Simulation summary

| compound | space group | experiment | method | result |
|---|---|---|---|---|
| K2ZnSnTe4 | I-42m | - | HSE | calculated smallest direct gap 1.65 eV; calculated band gap in the presence of spin-orbit coupling 1.20 eV |
| Ti3GeO8 | Cmmm, No. 65 | - | HSE | calculated smallest direct gap 3.15 eV |
| Y2O2(O2) | C2/m, No. 12 | - | HSE | calculated smallest direct gap 5.94 eV; calculated band gap in the presence of spin-orbit coupling 5.75 eV |
| Ca2BiO2(AsO4) | Cmc21 | - | HSE | calculated smallest direct gap 4.59 eV; density ρ 5.13 g/cc; E_hull (compound itself excluded from the hull) -26 meV atom⁻¹ |
| TaNb2O7F | Cmmm, No. 65 | - | HSE | calculated smallest direct gap 3.97 eV; calculated band gap in the presence of spin-orbit coupling 3.27 eV; density ρ 6.28 g/cc; E_hull (compound itself excluded from the hull) 31 meV atom⁻¹ |
| (NH3OH)2C4O4N10·H2O | P-1 | - | HSE | calculated smallest direct gap 2.60 eV |
| C4N6 | Cmce, No. 64 | - | HSE | calculated smallest direct gap 3.10 eV |
| ilmenite CdTiO3 | R-3, No. 148 | CdTiO3 (R-3): band gap = 4.0 eV (film, 151.04 nm, UV-Vis transmission) | HSE | calculated smallest direct gap 4.74 eV |